SrSn$_4$Se$_6$ (space group #1) was studied in r²SCAN+rVV10, where its calculated spin-orbit-corrected direct band-gap energy equals 1.30 eV.
Hg$_3$Te$_3$SO$_{12}$ (space group #2) was studied in r²SCAN+rVV10, where its calculated spin-orbit-corrected direct band-gap energy equals 2.80 eV.
CsRe6S8Br3 (space group P21/c) was studied in DFT (r2SCAN), where its calculated spin-orbit-corrected direct band-gap energy equals 1.89 eV.
TlScI$_4$ (space group #12) was studied in r²SCAN+rVV10, where its calculated spin-orbit-corrected direct band-gap energy equals 1.32 eV.
NaMg$_4$Os$_2$H$_{13}$ (space group #194) was studied in DFT (r2SCAN), where its calculated spin-orbit-corrected direct band-gap energy equals 3.54 eV.
Within DFT (r2SCAN), MgAgSb (space group I-4c2) is found to have a calculated spin-orbit-corrected direct band-gap energy of 0.54 eV.
SrPt4As6 (space group C2/c) was studied in DFT (r2SCAN), where its calculated spin-orbit-corrected direct band-gap energy equals 0.39 eV.
BaTeO3 (space group Pnma) was studied in DFT (r2SCAN), where its calculated spin-orbit-corrected direct band-gap energy equals 3.55 eV. Measurements on BaTeO3 (P21/m) find a smallest direct gap of 3.8 eV (powder, diffuse reflectance).
Within r²SCAN+rVV10, HgC$_{12}$N$_6$H$_8$Cl$_2$ (space group #2) is found to have a calculated spin-orbit-corrected direct band-gap energy of 1.33 eV.
InI$_2$ (space group #52) was studied in r²SCAN+rVV10, where its calculated spin-orbit-corrected direct band-gap energy equals 1.73 eV.
Na2SrCeTe4 (space group P2/m) was studied in r²SCAN+rVV10, where its calculated spin-orbit-corrected direct band-gap energy equals 0.46 eV.
TlPO$_4$·H$_2$O (space group #2) was studied in DFT (r2SCAN), where its calculated spin-orbit-corrected direct band-gap energy equals 2.57 eV.
Na$_3$Mg$_2$SbO$_6$ (space group #12) was studied in DFT (r2SCAN), where its calculated spin-orbit-corrected direct band-gap energy equals 4.28 eV.
Within r²SCAN+rVV10, Cs$_2$AuF (space group #62) is found to have a calculated spin-orbit-corrected direct band-gap energy of 3.17 eV.
Within r²SCAN+rVV10, NaCaAcCl$_6$ (space group #163) is found to have a calculated spin-orbit-corrected direct band-gap energy of 5.69 eV.
Within r²SCAN+rVV10, CsScTe$_2$ (space group #166) is found to have a calculated spin-orbit-corrected direct band-gap energy of 1.36 eV.